Al4NP2As (Pm); r2SCAN meta-GGA (remark: doubtful: the gap is so narrow that the bands may be inverted); effective mass of electrons: 0.19 m_0
ZrV2C2 (Immm); WC; DOS near E_F (about ±0.2 eV): 0.370 states/eV per atom
Mg2V2O7 (P-1), under biaxial strain of +3% in the (001) plane; r2SCAN+D3(BJ) (remark: doubtful); effective mass of electrons: 6.15 m_0
Ba3FeTa2O9 (P-3m1), under biaxial strain of +3% in the (0001) plane; r2SCAN meta-GGA (remark: doubtful: the cells may be in different spin or electronic states, so their differences needn't come from the stated change); maximum local spin moment: 3.636 μB; strain energy: 10.73 meV per atom; average in-plane stress (tensile positive): 7.020 GPa
AgAuIn2S4 (P2221); HSE06 hybrid DFT; calculated band gap: 0.80 eV
KCaClBr2 (Cmcm); r2SCAN meta-GGA (remark: without LO-TO splitting); highest-frequency Γ mode without LO–TO splitting: 243 1/cm
RbK2P (Pm-3m); HSE06 hybrid DFT; DOS near E_F (about ±0.4 eV): 0.385 states/eV per atom
V2TiZr2N5 (R3m), -0.75% [0001] uniaxial strain; PET-OMat-S (machine-learned potential); strain energy: 0.568 meV per atom; uniaxial tensile stress (negative in compression): -2.292 GPa
Ga4Al2As3P3 (P3m1); r2SCAN meta-GGA; transverse wave speed c_T in a polycrystalline solid: 3.490 km/s; elastic-constant Debye temperature T_D: 414.2 K
CdLa2MnO6 (R-3); r2SCAN meta-GGA; B_0: 151 GPa
CoPd4Zn (P4/mmm); PET-OMat-S (machine-learned potential); mean atomic volume: 14.4 A^3/atom
In4Al3Sb2As5 (R3m); MS1 (remark: doubtful: it includes the strain energy of another functional's geometry); formation energy from the elements: -0.29 eV/atom
YVOSe2 (C2/m), AFM, alternating (001) planes; HSE06 hybrid DFT; magnetic moment per atom: 0.00 μB/atom
Rb4Mg2SnSi (Amm2); mBEEF; formation energy from the elements: -0.07 eV/atom
Nb3AlN2 (P63/mmc); r2SCAN meta-GGA; DOS near E_F (about ±0.4 eV): 0.572 states/eV per atom
In4Al2P3Sb2As (R3); PET-OMat-S+D3(BJ) (machine-learned potential); formation energy from the elements: -0.13 eV/atom
Hf4Se3S (C2); r2SCAN meta-GGA; mean bond length between the Hf site and its 6 nearest neighbours: 2.684 Å
As2Te5 (C2/m); rev-vdW-DF2; formation energy from the elements: 0.05 eV/atom
PtFe6Ni7 (P4/mmm), at 1.5 GPa; OFR2; magnetic moment per atom: 1.51 μB/atom
Cu4CdHgSn2Se4Te4 (Amm2); r2SCAN meta-GGA; mean atomic volume: 27.4 A^3/atom
WMoS3Se, sheet, +2% uniaxial strain in its plane, at right angles to a shortest lattice vector; GW (G0W0 from r2SCAN); calculated smallest direct gap: 2.525 eV
CrCoGe (P-62m); PET-OMat-S (machine-learned potential); formation energy from the elements: -0.08 eV/atom
Ba2Pd2SeS3 (C2); DFT (PBEsol); formation energy from the elements: -1.26 eV/atom
SrAg2Sn2 (Pmmn); r2SCAN+SOC; formation energy from the elements: -0.36 eV/atom
MgZnS2 (Pmc21), -2.4% uniaxial strain along [010]; PBEsol+D3(BJ); effective mass of electrons: 0.21 m_0
Na5CuN2 (I4/mmm), at a pressure of 6 GPa; r2SCAN meta-GGA; dilatation ΔV/V: -13.68 %
Ni2CuSn (Fm-3m), +1.5% shear deformation between [110] and [001]; DFT-LDA; DOS near E_F (about ±0.2 eV): 0.535 states/eV per atom; avg. Fermi velocity v_F: 6.266 10⁵ m/s
Ge2MnTe4 (R-3m); rev-vdW-DF2; formation energy from the elements: -0.12 eV/atom
K2PtBr6 (P4/mnc), +0.75% biaxial strain in the (001) plane; PET-OMAD-S (machine-learned potential); mean atomic volume: 30.0 A^3/atom [expt.: unstrained K2PtBr6 (Fm-3m): volume 30.80 Å³/atom (diffraction)]
Rb3NbO4 (I-42m); DD-r2SCANH; calculated smallest direct gap: 6.801 eV
CoNi3Al4 (Pmmm); LAK; DOS near E_F (about ±0.2 eV): 0.455 states/eV per atom
In2Cu2Hf2Se5S (Pm), +3% [100] uniaxial strain; r2SCAN meta-GGA; longest Cu bond length in the first coordination shell: 2.656 Å; average strain perpendicular to the loading direction: -0.757 %